1. RaInO₆I in P312: DFT-r2SCAN (remark: without LO-TO splitting) maximum zone-center phonon frequency (no LO-TO splitting) 691 cm⁻¹
2. ordered Mg₀.₅Hg₀.₅S in Cm: DFT-PBEsol directionally averaged hole effective mass (harmonic mean) 0.388 m_e, Voigt–Reuss–Hill shear modulus 16.71 GPa, Young's modulus (Voigt–Reuss–Hill average) 45.74 GPa, polycrystalline Poisson's ratio ν (Hill average) 0.369, polycrystalline P-wave velocity 3.996 km/s
3. Ti₂NP in P6₃/mmc: DFT-PBEsol volume per atom 11.8 A^3/atom
4. ScNiZn4 in P-6m2, on the lattice of YNiZn4: HSE12s computed band gap E_g 0.00 eV
5. RbIrTe₂ in P3̄m1: DFT-r2SCAN volume per atom 29.7 A^3/atom
6. LiLuNiSn in F-43m, +2% biaxial strain in the (001) plane, other dimensions held: OFR2 strain energy E_s 8.760 meV per atom, average in-plane stress (tensile positive) 4.272 GPa
7. MgCd3SeTe3 in Pmm2: DFT-r2SCAN directionally averaged hole effective mass (harmonic mean) 0.296 m_e
8. Cs₂AgAuTe₂ in P6̄m2: MS2 (remark: doubtful: it includes the strain energy of another functional's geometry) E_f -0.66 eV per atom
9. Au₂In₂PdSb in R3m: BEEF-vdW D(E) averaged from about 0.2 eV below to about 0.2 eV above E_F 0.426 states/eV per atom
10. K₂TlInBr₄ in P2/m: DFT-PBEsol wavenumber of the lowest-lying optical phonon at the Brillouin zone centre (negative if imaginary) 25.90 cm⁻¹, mean clamped-ion dielectric constant 3.712, static refractive index n(0) averaged over directions 1.927
11. CrS in P6₃/mmc, using the CrSe cell parameters: DFT-r2SCAN average nearest-neighbour interatomic distance 2.680 Å, mean distance between the sulfur site and the 6 closest atoms 2.680 Å
12. CsK₂I₃ in P3̄m1: DFT-HSE06 E_f -1.70 eV per atom
13. Co₂HfGa in P4/mmm, -3% isotropic strain within the (001) plane: DFT-r2SCAN wavenumber of the lowest-lying optical phonon at the Brillouin zone centre (negative if imaginary) 110.0 cm⁻¹
14. TaNbPt8 in P4/m: DFT-PBEsol polycrystalline P-wave velocity 4.622 km/s, transverse wave speed c_T in a polycrystalline solid 2.311 km/s, Debye temperature from elastic constants 310.6 K
15. BeCu₂Br₂Cl₂ in Fmm2: PET-OMat-S+D3(BJ) (machine-learned potential) Voigt–Reuss–Hill shear modulus 12.49 GPa, Young's modulus (Voigt–Reuss–Hill average) 33.39 GPa, maximum zone-centre phonon frequency ω_max of the modelled cell 544.8 cm⁻¹, alloy formation enthalpy from the I4̄2m parent compounds BeCu₂Cl₄ and BeCu₂Br₄ 1.118 meV per atom, polycrystalline Poisson's ratio ν (Hill average) 0.337, polycrystalline P-wave velocity 3.502 km/s
16. Ta₂RuAl in Immm: DFT-HSE06 (remark: without LO-TO splitting) maximum zone-center phonon frequency (no LO-TO splitting) 306 cm⁻¹
17. Ti₄Ru₃Ag in Pmmm: DFT-PBEsol Debye temperature from elastic constants 327.6 K
18. AgCuCdGeS₄ in I4̄: M06-SX CBM effective mass 0.17 m_e
19. V2RhC in R3m: DFT-HSE06 volume per atom 11.1 A^3/atom
20. Rb₂ZnI₃Cl in Immm: DFT (LDA) E_f -1.58 eV per atom
21. TiNb₂ in Cmcm: DFT-r2SCAN wavenumber of the lowest-lying optical phonon at the Brillouin zone centre (negative if imaginary) 67.54 cm⁻¹
22. SrIn₂O₄ in Pnma, +1.6% isotropic strain within the (001) plane: r2SCAN+D3(BJ) computed direct band gap 2.498 eV; vs lab value: unstrained SrIn2O4 (orthorhombic, Pnma): band gap = 3.67 eV (powder, diffuse reflectance)
23. AuAlSiSe₄ in I4̄: DFT-HSE06 volume per atom 24.3 A^3/atom
24. LaPtIn₃ in I4mm, +2% isotropic strain within the (001) plane: DFT-r2SCAN lattice strain Δd/d_0 of the (001) planes -2.741 %
25. YCuS₂ in P3m1, using the YCuSe₂ cell parameters: HSE06+BSE refractive index at 589 nm including excitonic effects 2.959
26. Sr₂CuPbTe₄ in P2/m: PET-OMat-S (machine-learned potential) (remark: without LO-TO splitting) maximum zone-center phonon frequency (no LO-TO splitting) 154 cm⁻¹
27. YTiIr₂ in P4/mmm: HSE12s volume per atom 17.0 A^3/atom
28. Fr₂NaTlF₆ in Fm3̄m: LDA+SOC E_f -2.60 eV per atom
29. CS₁₄ in R3̄m, at a pressure of 3 GPa: SevenNet-0+D3(BJ) (machine-learned potential) (remark: without LO-TO splitting) maximum zone-center phonon frequency (no LO-TO splitting) 1354 cm⁻¹
30. ZnTe in F-43m, -2.4% uniaxial strain along [110]: SG4 computed band gap E_g 1.21 eV; vs lab value: unstrained ZnTe (F-43m): band gap = 2.39 eV (2 K)
31. Hg3Mg3ZnSe7 in R3: DFT-HSE06 E_f -0.86 eV per atom
32. RbKCsRhH₆ in P3m1: DFT (LDA) computed direct band gap 1.514 eV